compound	symmetry	system	expt.	method	remark	result
Al3As2Sb	Imm2, #44	-	-	DFT (r2SCAN)	-	formation energy per atom -0.49 eV atom⁻¹
InGaAl2N4	I-4	-1.5% biaxial strain in the (001) plane	-	DFT (r2SCAN)	-	a 4.501 angstrom; c lattice constant 9.192 angstrom; mass density 5.254 g/cc; avg. NN distance rNN 1.925 angstrom; d_min(N–first shell) 1.883 angstrom; distance from nitrogen to the furthest atom in its first coordination sphere 2.126 angstrom
YH2S2Cl	P2_1/m, #11	-	-	DFT (r2SCAN)	doubtful	harmonic average of the effective mass of holes over crystal directions 0.946 m_0
Ti2CS	R3m, #160	-	Ti2CS (P63/mmc): volume = 12.49 Å³/atom (diffraction)	DFT (LDA)	-	cell volume per atom 11.9 Å^3/atom
Pd2Al	C2/m, #12	-	-	HISS	-	cell volume per atom 14.7 Å^3/atom
SrZn4Pd	P-6m2, #187	-	-	hybrid DFT (HSE06)	-	formation energy per atom -0.40 eV atom⁻¹
HfZrNi4Al2	P-6m2	-	-	PET-OMat-S (machine-learned potential)	-	compression modulus 150 GPa
Hg4Zn3Se2Te5	R3m, #160	+0.8% equibiaxial strain in (11-20)	-	DFT (r2SCAN)	-	out-of-plane strain normal to (11-20) -0.740 %
BeZn2SSe2	Imm2, #44	-	-	DFT (LDA)	-	harmonic average of the effective mass of holes over crystal directions 0.317 m_0
ordered ZnS0.5Te0.5	R3m, #160	+3.6% shear, axes [0001] and [1-100]	-	PET-OMat-S (machine-learned potential)	-	strain energy per atom 2.178 meV atom⁻¹; tangential stress 0.800 GPa
YFe2Zn	R3m, #160	-	-	PET-OMat-S (machine-learned potential)	-	lowest optical phonon frequency at Γ (imaginary shown as negative) 108.0 1/cm
Si3C	P31m, #157	-	-	DFT (r2SCAN)	-	formation energy per atom 0.07 eV atom⁻¹
LuIn2Ga2N5	Imm2	-	-	BEEF-vdW	-	cell volume per atom 14.6 Å^3/atom
GaSnSb	P-3m1, #164	-1.5% uniaxial strain parallel to [1-100]	-	hybrid DFT (HSE06)	-	strain energy per atom 1.581 meV atom⁻¹; σ (uniaxial, tension positive) -1.090 GPa
Fe7CoN2	I4/mmm	-	-	DFT (r2SCAN)	-	degree of spin polarisation around EF -73.62 %; maximum local spin moment 3.107 Bohr magnetons
Cs2SrCaAs2	P-4m2, #115	-	-	GW (G0W0 from r2SCAN)	-	calculated band-gap energy 2.22 eV
HfSeS4	P-1	-	-	HSE06+D3(BJ)	-	maximum phonon frequency at Γ (simulation cell) 355.6 1/cm
SrTaN2	R-3m, #166	-	-	BEEF-vdW	-	near-Fermi-level density of states (DOS, window half-width ≈ 0.2 eV) 0.371 states/eV per atom; mean carrier speed at the Fermi energy 5.352 10⁵ m/s
MgZnGa4O8	R3m, #160	-	-	DFT (PBEsol)	-	compression modulus 183 GPa
Sr3Al	P4/mmm, #123	-	-	DFT (r2SCAN)	-	mass density 2.786 g/cc; avg. NN distance rNN 3.587 angstrom; a 4.043 angstrom; c lattice constant 10.56 angstrom; mean Al-site bond distance (CN = 8) 3.435 angstrom
NiPtAu8	P4/m, #83	-	-	WC	doubtful: it includes the strain energy of another functional's geometry	E_mix (ref. PtAu4 and NiAu4, both I4/m) -1.493 meV atom⁻¹
ordered Mo0.5W0.5Pt5	C2/m, #12	-	-	DFT (PBEsol)	-	near-Fermi-level density of states (DOS, window half-width ≈ 0.4 eV) 0.968 states/eV per atom; polycrystalline shear modulus in the Voigt-Reuss-Hill approximation 103.5 GPa; E_VRH 277.7 GPa; maximum phonon frequency at Γ (simulation cell) 193.5 1/cm; E_mix (ref. WPt5 and MoPt5, both Cmmm) -0.393 meV atom⁻¹; ν_VRH 0.341
tetragonal silver indium sulfide	-	-	a = 5.828, c = 11.19 Å (chalcopyrite, L.T., 298 K), density = 4.97 g/cm³ (chalcopyrite)	DFT (r2SCAN)	-	a 5.892 angstrom; c lattice constant 11.33 angstrom; mass density 4.843 g/cc; avg. NN distance rNN 2.500 angstrom; d_min(S–first shell) 2.480 angstrom; distance from sulfur to the furthest atom in its first coordination sphere 2.559 angstrom
CdCaTe2	P4/mmm, #123	-	-	DFT (r2SCAN)	-	calculated band-gap energy 0.00 eV
BaCaOTe	P6_3mc, #186	-	-	hybrid DFT (HSE06)	-	Debye temperature (elastic) 202.4 K
Co4GeSi	P4/mmm	-	-	DFT (r2SCAN)	-	near-Fermi-level density of states (DOS, window half-width ≈ 0.2 eV) 1.003 states/eV per atom; degree of spin polarisation around EF -76.50 %; maximum local spin moment 0.760 Bohr magnetons
Ga2Al2PBi3	P3m1, #156	-	-	LAK	doubtful: it includes the strain energy of another functional's geometry	formation energy per atom -0.05 eV atom⁻¹
La3LuS4F4	Imm2, #44	-	-	hybrid DFT (HSE06)	-	calculated band-gap energy 3.02 eV
Sc2Te	P4/nmm	-	-	DFT (r2SCAN)	doubtful: it relaxed to a cell whose proportions differ from the given one's by over 8%	cell volume per atom 26.7 Å^3/atom
ZrTiCSe	P-6m2, #187	-	-	LAK	-	cell volume per atom 15.4 Å^3/atom
Cd2HgS2Te	P3m1	-	-	DFT (r2SCAN)	-	calculated band-gap energy 0.00 eV
ordered Ge0.9Si0.1	R3m, #160	-	-	DFT (r2SCAN)	doubtful	electron effective mass 0.05 m_0